Computed values

1. Al2 As2 Ga3 Sb3 (Imm2): PET-MAD-S 1.6 (machine-learned potential) E_form -0.32 eV/atom
2. B2 Fe5 Ge1 (I4/mcm): PET-OMat-S (machine-learned potential) E_form -0.24 eV/atom
3. Ga2 Y1 (P6/mmm): GGA-PBEsol E_form -0.72 eV/atom; vs experiment: formation enthalpy -204 kJ/mol (give or take 0.024, by direct synthesis calorimetry)
4. Hf1 O4 W1 (Cmmm): GGA-PBEsol E_form -2.60 eV/atom
5. Ag2 P2 S3 Te3 (Cm): r2SCAN meta-GGA (remark: doubtful: it includes the strain energy of another functional's geometry) E_form -0.08 eV/atom
6. Al1 La2 O6 Sc1 (P4/mmm): r2SCAN meta-GGA E_form -3.67 eV/atom
7. Mo1 Nb1 S4 (P-6m2): PBE+D3(BJ) E_form -1.07 eV/atom
8. Ge1 La2 O7 Si1 (Cm): r2SCAN meta-GGA E_form -3.14 eV/atom